Compound & Symmetry & Case & Theory & Remark & Highest phonon wavenumber at q = 0 (without LO–TO splitting) [cm-1] & observed \\
\hline
Zn$_2$SSe & P3m1 & - & PET-OMAD-S (machine-learned potential) & without LO-TO splitting & 300 & - \\
Mo$_2$Se$_2$TeS & - & isolated sheet, +3% in-plane biaxial strain & CHGNet 0.3.0 (machine-learned potential) & without LO-TO splitting & 278 & - \\
α-quartz silica & P3$_2$21 & -3% (0001) biaxial strain, out-of-plane dimension fixed & DFT-PBE & without LO-TO splitting & 1129 & unstrained SiO2 (P3221): highest zone-centre phonon = 1157 cm⁻¹ (1.5 K, infrared reflectivity fit) \\
BiTaS$_2$ & R$\bar{3}$m & - & PET-OMAD-S (machine-learned potential) & without LO-TO splitting & 323 & - \\
AgAuSe & P6$_3$/mmc & - & DFT-r2SCAN & doubtful: it relaxed to a cell whose proportions differ from the given one's by over 8%; without LO-TO splitting & 91 & - \\
K$_4$SbTaO$_6$ & P3 & [0001] axis strained uniaxially by -3% & SevenNet-l3i5+D3(BJ) (machine-learned potential) & without LO-TO splitting & 786 & - \\
W$_2$NbCN$_2$ & P3m1 & - & PET-OMAD-S (machine-learned potential) & without LO-TO splitting & 693 & - \\
TiMoN$_2$ & P6$_3$/mmc & ε$_{biax}$ = -3% in the (0001) plane & DFT-r2SCAN & without LO-TO splitting & 625 & - \\
MgCdZnSe$_3$ & P3m1 & lattice parameters set to MgCdZnS$_3$ values & DFT-PBEsol & without LO-TO splitting & 369 & - \\
CdCoF$_4$ & Cmmm & - & PET-OMat-S (machine-learned potential) & without LO-TO splitting & 460 & - \\
MgGeN2 & P3m1 & +3% uniaxial strain along [0001], other dimensions held & MACE-MPA-0 (machine-learned potential) & without LO-TO splitting & 757 & - \\
Zn4Se3Te & Cm & - & SevenNet-0 (machine-learned potential) & without LO-TO splitting & 186 & - \\
α-aluminum hydride & - & - & DFT-PBE & without LO-TO splitting & 1984 & - \\
Pt$_3$Li$_3$ZnSn & Pmm2 & - & PET-OMat-S (machine-learned potential) & without LO-TO splitting & 437 & - \\
TaNbC2 & P-6m2 & - & PET-OMAD-S (machine-learned potential) & without LO-TO splitting & 690 & - \\
Sr₂RuSnO₆ & #123 & - & MACE-MPA-0 (machine-learned potential) & without LO-TO splitting & 724 & - \\
ZrMoN$_2$ & P4/mmm & - & MACE-MPA-0 (machine-learned potential) & without LO-TO splitting & 419 & - \\
HfSeTe & P2/m & - & MACE-MPA-0+D3(BJ) (machine-learned potential) & without LO-TO splitting & 191 & - \\
Al$_2$PAs & P$\bar{4}$m2 & ε$_{biax}$ = +1.2% in the (001) plane & DFT-PBE & without LO-TO splitting & 397 & - \\
InAlGa2As2Bi2 & Pm & - & DFT-PBEsol & without LO-TO splitting & 332 & - \\
WMoS$_4$ & - & isolated sheet & GFN1-xTB (tight binding) & without LO-TO splitting & 433 & - \\
RuIr$_2$NbO$_8$ & Cmmm & - & MACE-MPA-0 (machine-learned potential) & without LO-TO splitting & 691 & - \\
hafnium carbide & P6$_3$mc & - & PET-OMat-S (machine-learned potential) & without LO-TO splitting & 633 & - \\
MgZnO$_2$ & P3m1 & [0001] axis strained uniaxially by +2.4% & DFT-PBE & without LO-TO splitting & 511 & - \\
2H-SiC & P63mc & - & DFT-PBEsol & without LO-TO splitting & 826 & SiC (3-layer polytype, F-43m): highest zone-centre phonon = 795 cm⁻¹ (Raman) \\
wurtzite indium nitride & - & ε$_{biax}$ = +1.5% in the (0001) plane & TPSS & without LO-TO splitting & 536 & InN (F-43m): highest zone-centre phonon = 457 cm⁻¹ (film, Raman scattering) \\
tin dioxide & P3$_2$21 & - & DFT-PBEsol & without LO-TO splitting & 760 & SnO2 (rutile, P42/mnm): highest zone-centre phonon = 776 cm⁻¹ (single crystal, B2g, Raman) \\
B2 AuZn & Pm$\bar{3}$m & at p = 12 GPa & PET-OMat-S (machine-learned potential) & without LO-TO splitting & 168 & - \\
gallium(II) sulfide & R$\bar{3}$m & ε$_{biax}$ = -2.4% in the (0001) plane & SevenNet-0+D3(BJ) (machine-learned potential) & without LO-TO splitting & 355 & GaS (3R rhombohedral R-3m): highest zone-centre phonon = 362 cm⁻¹ (film, Raman) \\
GeHfO$_4$ & Cmmm & uniaxial [001] strain of -2.4%, laterally clamped & DFT-PBE & without LO-TO splitting & 811 & - \\
half-Heusler lithium zinc phosphide & - & lattice parameters set to LiZnAs values & vdW-DF-C09 & without LO-TO splitting & 354 & unstrained LiZnP (F-43m): highest zone-centre phonon = 363 cm⁻¹ (Raman scattering) \\
TiSiC$_2$ & P6$_3$mc & - & MACE-MPA-0 (machine-learned potential) & without LO-TO splitting & 625 & - \\